Computed values

formula; symmetry; expt.; functional; calculated smallest valence-to-conduction band gap at the same k-point [eV]
wurtzite BP; P63mc; BP (F-43m): smallest direct gap = 4.25 eV (film, photo- and electroreflectance); HSE06; 3.659